Sc5PtSb3 (space group #193); MACE-MPA-0 (machine-learned potential); bulk modulus: 73 GPa
ordered Sn1.5Ge0.5C (space group #119); DFT (LDA); bulk modulus: 102 GPa
α-Sn; DFT-PBEsol; bulk modulus: 42 GPa [experiment: bulk modulus = 43 GPa (diamond cubic (alpha))]
LaH2F (space group #191); DFT-PBEsol; bulk modulus: 59 GPa
ScLaAl2O6 (space group #164); DFT-PBE; bulk modulus: 165 GPa
GeSi4C5 (space group R3m); PET-OMAD-S (machine-learned potential); bulk modulus: 206 GPa
ordered Ge0.5Sn0.5S1.5Se0.5 (space group #156); rVV10; bulk modulus: 37 GPa
ordered Cd0.25Hg0.25Zn0.5Te (space group #8); Stillinger-Weber (force field); bulk modulus: 48 GPa
ordered In0.75Ga0.25Te (space group #156); MACE-MPA-0+D3(BJ) (machine-learned potential); bulk modulus: 23 GPa
Ti3AlGe2 (space group #194); PET-MAD-S 1.6 (machine-learned potential); bulk modulus: 103 GPa
RhAuSn2 (space group #164); PET-OMat-S (machine-learned potential); bulk modulus: 90 GPa
B2 CdAu (space group Pm-3m); DFT-PBE; bulk modulus: 93 GPa
CdNiTe2 (space group #8); PET-OMat-S (machine-learned potential); bulk modulus: 45 GPa
HfZrS4 (space group P21/m); SevenNet-l3i5 (machine-learned potential); bulk modulus: 72 GPa
Cr4MoCAs4 (space group #156); PET-OMat-S (machine-learned potential); bulk modulus: 165 GPa
cubic CsPbCl3 (space group #221); MS2; bulk modulus: 25 GPa [experiment: bulk modulus = 20.5 GPa (cubic perovskite, 323 K, adiabatic, from single-crystal constants, pulse ultrasonic elastic constants)]